Calculated properties

MACE-MPA-0 (machine-learned potential) run on tetragonal CaAg2GeO4 (I-42m), under uniaxial strain of +2.4% in the [100] direction finished: volume = 16 Å³ per atom
DFT-PBEsol run on cubic BaSnO3, initial symmetry P4mm finished: volume = 14 Å³ per atom [observed: volume = 13.87 Å³/atom (diffraction)]
DFT-PBEsol run on niccolite (NiAs), pressurized to 2.5 GPa finished: volume = 14 Å³ per atom [observed: NiAs (P63/mmc) at ambient pressure: volume = 14.07 Å³/atom (diffraction)]
PET-OMAD-S (machine-learned potential) run on monoclinic MgVAsO6 (Cm), pressurized to 3 GPa finished: volume = 11 Å³ per atom
DFT-PBEsol run on cubic SnZn3Hf4O12 (Im-3) finished: volume = 12 Å³ per atom
PET-MAD-S 1.6 (machine-learned potential) run on HfNbN2 (Cm) finished: volume = 11 Å³ per atom
optB88-vdW run on rhombohedral SnHfO3 (R-3), -1.5% (0001) biaxial strain finished: volume = 17 Å³ per atom
SevenNet-0 (machine-learned potential) run on orthorhombic Ba3ZrNb2O9 (Cmmm) finished: volume = 15 Å³ per atom
MACE-MPA-0 (machine-learned potential) run on PbCaZr2O6 (P4/mmm) finished: volume = 15 Å³ per atom
PET-OMat-S (machine-learned potential) run on rhombohedral ordered In0.2Ga0.6Al0.2P (R3m) finished: volume = 22 Å³ per atom
DFT-r2SCAN run on monoclinic Hf3CN2 (C2/m), C2/m atomic arrangement with 50% mixed pairs finished: volume = 12 Å³ per atom
DFT-r2SCAN run on hexagonal ScTlS2 (P6_3/mmc) finished: volume = 23 Å³ per atom
DFT-PBE run on trigonal Lu2ScCd9 (P-3m1) finished: volume = 23 Å³ per atom
WC run on trigonal RbAgI2 (P-3m1), pressurized to 1 GPa finished: volume = 35 Å³ per atom
DFT (LDA) run on YScIn2N4 (Cm), +2% biaxial strain in the (100) plane finished: volume = 13 Å³ per atom
MACE-MPA-0 (machine-learned potential) run on Bi2FeAlO6 (R3), +1.6% biaxial strain in the (11-20) plane finished: volume = 13 Å³ per atom
SevenNet-l3i5+D3(BJ) (machine-learned potential) run on rhombohedral BaPbTi2O6 (R3m) finished: volume = 13 Å³ per atom
DFT-PBEsol run on rhombohedral Fe2BiAsO6 (R3), ferromagnetic configuration finished: volume = 12 Å³ per atom
DFT-PBE run on monoclinic ordered TiW0.5Mo0.5Si2 (Pm), +3% (001) biaxial strain finished: volume = 15 Å³ per atom
DFT (LDA) run on h-BN (P63/mmc), +1% biaxial strain in the (0001) plane finished: volume = 9 Å³ per atom [observed: unstrained BN (P63/mmc): volume = 9.04 Å³/atom (diffraction)]
PET-MAD-S 1.6 (machine-learned potential) run on monoclinic CdAlS2Cl (P2/m) finished: volume = 23 Å³ per atom
GFN1-xTB (tight binding) run on rhombohedral ordered Sn0.125Ge0.625Si0.25 (R3m), -1.5% (0001) biaxial strain finished: volume = 24 Å³ per atom
DFT-PBE run on tetragonal V2Se5 (I4/mmm) finished: volume = 35 Å³ per atom
PET-MAD-S 1.6 (machine-learned potential) run on orthorhombic GaAl2BN4 (Fmm2) finished: volume = 9 Å³ per atom
MACE-MPA-0 (machine-learned potential) run on zinc-blende GaAs (F-43m), -1.5% biaxial strain in the (110) plane finished: volume = 23 Å³ per atom [observed: unstrained GaAs (F-43m): volume = 22.59 Å³/atom (diffraction)]
PET-OMat-S (machine-learned potential) run on trigonal Ca3P2 (P-3m1) finished: volume = 27 Å³ per atom
PET-OMAD-S (machine-learned potential) run on In2Ga3AlP6 (Cm) finished: volume = 22 Å³ per atom
DFT-PBEsol run on hexagonal MoSiC2 (P6_3mc), +1% (0001) biaxial strain finished: volume = 12 Å³ per atom
DFT-PBE run on tetragonal SrCr2As2 (I4/mmm) finished: volume = 20 Å³ per atom
PET-MAD-S 1.6 (machine-learned potential) run on monoclinic ZnC2Se2 (Pc) finished: volume = 16 Å³ per atom
DFT-PBE run on tetragonal CrNi3Tl2Se4 (P-4m2), under uniaxial strain of -1% in the [001] direction finished: volume = 22 Å³ per atom
DFT-PBE run on rhombohedral LuAl3O6 (R3) finished: volume = 10 Å³ per atom